Simulation summary

PBEsol + SOC gives tetragonal TiPt8 in I4/mmm a plasma energy ħω_p along a of 4.5 eV and a plasma frequency ωp along c of 5.1 eV.

PBEsol + SOC gives rhombohedral Y2VIr3 in R-3m a plasma energy ħω_p along a of 3.7 eV and a plasma frequency ωp along c of 4.7 eV.

r2SCAN predicts that rhombohedral Ca3Pd7Zn2 in R-3m has a ħω_p of 3.4 eV, a vF,rms of 0.50 ×10⁶ m/s, an electron–phonon coupling-weighted log-average phonon energy ħω_log of 12 meV, an α²F(ω)/ω-weighted RMS phonon energy of 15 meV, a λ⟨(ħω)²⟩ of 39 meV² and an energy below which phonons contribute 50% of the EPC constant λ of 12 meV.

r2SCAN gives tetragonal NbMo7 in P4/mmm a plasma energy ħω_p along a of 6.7 eV and a plasma frequency ωp along c of 6.8 eV.

r2SCAN predicts that hexagonal ErNiP in P63/mmc has a ħω_p of 3.7 eV, a vF,rms of 0.44 ×10⁶ m/s, an electron–phonon coupling-weighted log-average phonon energy ħω_log of 18 meV, an α²F(ω)/ω-weighted RMS phonon energy of 24 meV, a λ⟨(ħω)²⟩ of 190 meV² and an energy below which phonons contribute 50% of the EPC constant λ of 18 meV.

PBEsol + SOC predicts that cubic Sr2Ca6Ir in Fm-3m has a ħω_p of 2.3 eV, a vF,rms of 0.30 ×10⁶ m/s, an electron–phonon coupling-weighted log-average phonon energy ħω_log of 9.6 meV, an α²F(ω)/ω-weighted RMS phonon energy of 13 meV, a λ⟨(ħω)²⟩ of 28 meV² and an energy below which phonons contribute 50% of the EPC constant λ of 8.5 meV.

PBEsol + SOC gives tetragonal ordered Hf0.5Ti0.5N in P4/mmm a plasma energy ħω_p along a of 7.9 eV and a plasma frequency ωp along c of 7.9 eV.

r2SCAN gives orthorhombic ScCuSi in Pnma a plasma energy ħω_p along a of 1.5 eV, a plasma frequency along the b axis of 2.3 eV and a plasma frequency ωp along c of 2.3 eV.

r2SCAN gives hexagonal Ni2P a ħω_p of 3.8 eV, a vF,rms of 0.30 ×10⁶ m/s, a spin-summed density of states at the Fermi energy of 0.67 per eV per atom, an EPC constant λ of 0.49, a λtr of 0.55 and a phonon energy at which the cumulative transport electron-phonon coupling reaches half its total of 16 meV.

r2SCAN gives tetragonal Ti4WIr3 in I4/mmm a ħω_p of 3.9 eV, a vF,rms of 0.41 ×10⁶ m/s, a spin-summed density of states at the Fermi energy of 0.52 per eV per atom, an EPC constant λ of 0.46, a λtr of 0.47 and a phonon energy at which the cumulative transport electron-phonon coupling reaches half its total of 13 meV.

r2SCAN gives orthorhombic YPd2Si in Pnma a plasma energy ħω_p along a of 2.3 eV, a plasma frequency along the b axis of 3.0 eV and a plasma frequency ωp along c of 1.9 eV.

r2SCAN predicts that tetragonal MgPt5P in P4/mmm has a ħω_p of 4.5 eV, a vF,rms of 0.53 ×10⁶ m/s, an electron–phonon coupling-weighted log-average phonon energy ħω_log of 13 meV, an α²F(ω)/ω-weighted RMS phonon energy of 18 meV, a λ⟨(ħω)²⟩ of 79 meV² and an energy below which phonons contribute 50% of the EPC constant λ of 12 meV.

PBEsol gives cubic Rh2FeAl in Fm-3m a plasma frequency of the majority-spin carriers of 3.9 eV, a majority-spin electronic density of states N_↑(EF) of 0.081 per eV per atom, an EPC constant λ (majority spin) of 0.09, a λtr (majority spin) of 0.092, a ħω_p (minority spin) of 1.9 eV and a minority-spin DOS at EF of 1.14 per eV per atom.

r2SCAN gives Hf3Cu4Ge2 in P-62m a ħω_p of 2.4 eV, a vF,rms of 0.31 ×10⁶ m/s, a spin-summed density of states at the Fermi energy of 0.37 per eV per atom, an EPC constant λ of 0.34, a λtr of 0.37 and a phonon energy at which the cumulative transport electron-phonon coupling reaches half its total of 15 meV.

r2SCAN predicts that tetragonal Ti4N5 in I4/m has a plasma energy ħω_p along a of 3.4 eV and a plasma frequency ωp along c of 3.8 eV.

PBEsol + SOC predicts that C15 HfW2 in Fd-3m has a ħω_p of 4.7 eV, a vF,rms of 0.60 ×10⁶ m/s, a spin-summed density of states at the Fermi energy of 0.42 per eV per atom, an EPC constant λ of 0.20, a λtr of 0.20 and a phonon energy at which the cumulative transport electron-phonon coupling reaches half its total of 18 meV.

r2SCAN gives hexagonal DyNi4B in P6/mmm a plasma energy ħω_p along a of 2.9 eV and a plasma frequency ωp along c of 4.9 eV.

r2SCAN gives tetragonal Nb3Au2 in I4/mmm a ħω_p of 4.3 eV, a vF,rms of 0.43 ×10⁶ m/s, an electron–phonon coupling-weighted log-average phonon energy ħω_log of 15 meV, an α²F(ω)/ω-weighted RMS phonon energy of 19 meV, a λ⟨(ħω)²⟩ of 170 meV² and an energy below which phonons contribute 50% of the EPC constant λ of 19 meV.

r2SCAN predicts that Ho2NiGe6 in Amm2 has a ħω_p of 4.1 eV, a vF,rms of 0.77 ×10⁶ m/s, an electron–phonon coupling-weighted log-average phonon energy ħω_log of 12 meV, an α²F(ω)/ω-weighted RMS phonon energy of 14 meV, a λ⟨(ħω)²⟩ of 100 meV² and an energy below which phonons contribute 50% of the EPC constant λ of 12 meV.

PBEsol + SOC predicts that tetragonal YPt2B2C in I4/mmm has a plasma energy ħω_p along a of 4.8 eV and a plasma frequency ωp along c of 4.7 eV.

r2SCAN gives trigonal InSnSb in P3m1 a plasma energy ħω_p along a of 5.9 eV and a plasma frequency ωp along c of 6.4 eV.

r2SCAN gives tetragonal La2Ni2In in P4/mbm a ħω_p of 3.7 eV, a vF,rms of 0.41 ×10⁶ m/s, a spin-summed density of states at the Fermi energy of 0.69 per eV per atom, an EPC constant λ of 0.71, a λtr of 0.74 and a phonon energy at which the cumulative transport electron-phonon coupling reaches half its total of 8.3 meV. In experiments on La2Ni2In (P4/mbm), the electron–phonon coupling constant is 0.46 (single crystal, by McMillan's formula, McMillan equation).

r2SCAN predicts that Hf2TiN in Immm has a ħω_p of 3.7 eV, a vF,rms of 0.43 ×10⁶ m/s, an electron–phonon coupling-weighted log-average phonon energy ħω_log of 19 meV, an α²F(ω)/ω-weighted RMS phonon energy of 29 meV, a λ⟨(ħω)²⟩ of 270 meV² and an energy below which phonons contribute 50% of the EPC constant λ of 16 meV.

r2SCAN gives tetragonal SrRu2P2 in I4/mmm a ħω_p of 3.8 eV, a vF,rms of 0.57 ×10⁶ m/s, an electron–phonon coupling-weighted log-average phonon energy ħω_log of 18 meV, an α²F(ω)/ω-weighted RMS phonon energy of 26 meV, a λ⟨(ħω)²⟩ of 190 meV² and an energy below which phonons contribute 50% of the EPC constant λ of 14 meV.

r2SCAN predicts that tetragonal NiRhP in P4/nmm has a ħω_p of 3.2 eV, a vF,rms of 0.63 ×10⁶ m/s, a spin-summed density of states at the Fermi energy of 0.12 per eV per atom, an EPC constant λ of 0.16, a λtr of 0.18 and a phonon energy at which the cumulative transport electron-phonon coupling reaches half its total of 14 meV.

PBEsol + SOC predicts that half-Heusler MgAuSn in F-43m has a ħω_p of 6.3 eV, a vF,rms of 0.98 ×10⁶ m/s, an electron–phonon coupling-weighted log-average phonon energy ħω_log of 12 meV, an α²F(ω)/ω-weighted RMS phonon energy of 16 meV, a λ⟨(ħω)²⟩ of 79 meV² and an energy below which phonons contribute 50% of the EPC constant λ of 15 meV.

PBEsol + SOC predicts that orthorhombic WPt in Pmma has a plasma energy ħω_p along a of 4.8 eV, a plasma frequency along the b axis of 6.1 eV and a plasma frequency ωp along c of 2.9 eV.

r2SCAN gives tetragonal DyAu2Si2 in I4/mmm a plasma energy ħω_p along a of 5.1 eV and a plasma frequency ωp along c of 5.0 eV.

PBEsol + SOC predicts that hexagonal Zr5AlSn3 in P63/mcm has a ħω_p of 2.7 eV, a vF,rms of 0.29 ×10⁶ m/s, a spin-summed density of states at the Fermi energy of 0.68 per eV per atom, an EPC constant λ of 0.43, a λtr of 0.44 and a phonon energy at which the cumulative transport electron-phonon coupling reaches half its total of 15 meV.

r2SCAN predicts that hexagonal LaZn5 in P6/mmm has a ħω_p of 4.3 eV, a vF,rms of 0.60 ×10⁶ m/s, an electron–phonon coupling-weighted log-average phonon energy ħω_log of 10 meV, an α²F(ω)/ω-weighted RMS phonon energy of 13 meV, a λ⟨(ħω)²⟩ of 88 meV² and an energy below which phonons contribute 50% of the EPC constant λ of 11 meV.

r2SCAN gives monoclinic ordered W0.25Mo0.75 in P2/m a ħω_p of 8.1 eV, a vF,rms of 0.89 ×10⁶ m/s, a spin-summed density of states at the Fermi energy of 0.50 per eV per atom, an EPC constant λ of 0.37, a λtr of 0.35 and a phonon energy at which the cumulative transport electron-phonon coupling reaches half its total of 23 meV.

r2SCAN gives hexagonal Ti5Ge3C in P63/mcm a ħω_p of 2.7 eV, a vF,rms of 0.26 ×10⁶ m/s, an electron–phonon coupling-weighted log-average phonon energy ħω_log of 20 meV, an α²F(ω)/ω-weighted RMS phonon energy of 27 meV, a λ⟨(ħω)²⟩ of 330 meV² and an energy below which phonons contribute 50% of the EPC constant λ of 20 meV.